DFT (r2SCAN) run on Ca2Mg3Ga intermetallic (R-3m), neutral Ga on the Mg site (GaMg), 24-atom supercell, elemental reference states finished: formation energy = -0.68 eV
OFR2 run on hafnium zirconium nitride Hf6ZrN7 (C2/m) finished: density of states within about 0.4 eV of the Fermi level = 0.312 states/eV per atom
vdW-DF-cx run on Hf3ZrC2N2 (R3m), (11-20) surface, d_slab = 8.1 Å finished: density of states within about 0.2 eV of the Fermi level = 0.301 states/eV per atom
DFT (r2SCAN) run on barium calcium gold arsenide BaCaAu2As2 (P-3m1), (11-20) surface, d_slab = 4.5 Å finished: calculated smallest direct gap = 0.916 eV
rMS-RPBEl run on Fe3Ge (Pm-3m) finished: density of states within about 0.4 eV of the Fermi level = 0.640 states/eV per atom, spin polarisation near the Fermi level = -27.18 %, largest spin moment on one atom = 2.248 μB; vs experiment: ordered moment = 2.2 μB (for Fe, by magnetisation measurements)
DFT (PBEsol) run on Ga6NP5 (C222), neutral Cu interstitial, 24-atom cell, from the pure elements finished: formation energy = 1.67 eV
mBEEF run on francium chromium selenide Fr2CrSe2 (Ibam), In incorporated on the Cr sublattice (InCr), substitution level 1/6 (remark: doubtful: it includes the strain energy of another functional's geometry) finished: substitution energy = -0.24 eV
DFT (r2SCAN) run on GaAl3As2Sb2 (P3m1) finished: lattice constant a = 4.180 Å, lattice constant c = 13.79 Å
rev-vdW-DF2 run on barium palladium arsenide BaPdAs (P-6m2), (11-20) surface, d_slab = 4.3 Å finished: surface energy = 0.87 J/m²
optB88-vdW run on Ta2Si (ditantalum silicide) (I4/mcm), Al incorporated on the Ta sublattice (AlTa), substitution level 1/16 finished: density of states within about 0.4 eV of the Fermi level = 0.565 states/eV per atom
hybrid DFT (HSE06) run on sodium silver chloride Na2AgCl3 (Immm), (0 1 0) surface, d_slab = 11.1 Å finished: calculated smallest direct gap = 4.311 eV
DFT (PBEsol) run on wolframite-type indium vanadate (P2/c), Ga incorporated on the vanadium sublattice (Ga_V), substitution level 1/4 finished: net spin moment of the cell = 2 μB, largest spin moment on one atom = 0.315 μB
PBEsol+DMFT run on NbAsTe (C2/m) finished: calculated band gap = 0.00 eV
hybrid DFT (HSE06) run on Ta3MnRu2 intermetallic (P4/mmm), (1 1 0) surface, d_slab = 6.4 Å finished: density of states within about 0.2 eV of the Fermi level = 0.587 states/eV per atom
BLYP run on Mn2SnS4 (Cmmm), Br substituting for S (5-fold site), 1 in 16 (remark: doubtful: it includes the strain energy of another functional's geometry) finished: substitution energy = -0.15 eV
TASK run on lanthanum bismuth aluminum oxide LaBiAl2O6 (Imm2), P incorporated on the O sublattice (PO) (site 2 of 3), 16.7% P doping (remark: doubtful) finished: net spin moment of the cell = 0.028 μB, largest spin moment on one atom = 0.009 μB